Simulation summary

Crystal; Space group; System; Functional; Remark; Result; experiment
Sn3Si5; P-43m, No. 215; -; PET-OMAD-S (machine-learned potential); without LO-TO splitting; maximum zone-center phonon frequency (no LO-TO splitting) 418 cm-1; -
B3 BeSe; -; -; GGA-PBEsol; -; "lattice parameter a 5.135 Å; crystal density 4.317 g cm⁻³; mean NN distance 2.223 Å; smallest separation between any beryllium atom and another atom 2.223 Å"; a = 5.139 Å (sphalerite, 298 K), density 4.315 g/cm³ (sphalerite)
hexagonal InN; -; -; PBE+D3; without LO-TO splitting; maximum zone-center phonon frequency (no LO-TO splitting) 542 cm-1; InN (F-43m): highest zone-centre phonon 457 cm⁻¹ (film, Raman scattering)
Ta2NbN3; R32, No. 155; -1.6% (10-10) biaxial strain; DFT-LDA; without LO-TO splitting; maximum zone-center phonon frequency (no LO-TO splitting) 614 cm-1; -